Calculated properties

r²SCAN run on La2AsO2 (space group P-3m1) finished: cell volume per atom = 21.3 Å³/atom
G₀W₀@r2SCAN run on Mg4N2S (space group Fd-3m) finished: calculated direct bandgap E_g,dir (G0W0 with SOC) = 3.98 eV, calculated ΔE_g (direct minus fundamental, SOC-corrected G0W0) = 0.00 eV
HSEsol run on AgCuS₄SiZn (space group I4̄, No. 82) finished: calculated minimum direct band gap = 2.38 eV, calculated SOC-corrected band gap = 2.37 eV, ρ = 4.31 g/cm3, energy above the lowest-energy combination of other phases = 31 meV per atom
HSE run on barium bromide BaBr₂ (space group P3̄m1, No. 164) finished: calculated minimum direct band gap = 5.45 eV, calculated SOC-corrected band gap = 5.35 eV
HSE run on GaO₆SbSn (space group P4₂nm, No. 102) finished: calculated electronic band gap = 3.13 eV
r²SCAN run on scandium telluride Sc₂Te₃ (space group R3̄, No. 148) finished: cell volume per atom = 30.6 Å³/atom [observed: Sc2Te3 (Fddd): volume 29.41 Å³/atom (298 K, diffraction)]
r²SCAN run on As₃LiO₈(010) surface (space group P2₁/c, No. 14) finished: surface energy σ = 0.80 J/m^2
r2SCANh run on barium beryllium selenide BaBeSe₂ (space group I4̄2d, No. 122) finished: magnetic moment per atom = 0.00 μB/atom
r2SCAN+U+rVV10 run on CaCu4O5 (space group Pmmn) finished: formation enthalpy = -1.26 eV atom⁻¹
r2SCAN+rVV10 run on Bi4TeSe5 (space group P-3m1), (01-13) surface finished: surface energy σ = 0.43 J/m^2
r²SCAN run on Lu2PtGe6 (space group C2/m), (221) surface finished: work function = 4.28 eV
r²SCAN run on Sr2Si3O8 (space group P21/c) finished: cell volume per atom = 14.2 Å³/atom
r²SCAN run on La7Al4Ge6 (space group Cmmm) finished: magnetic moment per atom = 0.00 μB/atom
HSE06, as a correction to r2SCAN+rVV10 run on vanadium telluride VTe₄ (space group P4/mcc, No. 124), (110) face finished: ionization energy (HSE06) = 4.57 eV, HSE06 electron affinity = 4.34 eV
r²SCAN run on molybdenum antimonide Mo₂₆Sb (space group R3̄m, No. 166) finished: cell volume per atom = 16.0 Å³/atom
r2SCAN+U+rVV10 run on copper mercury oxide Cu₂HgO₄ (space group I4₁/a, No. 88), (211) face (remark: may be polar) finished: surface energy σ = 1.41 J/m^2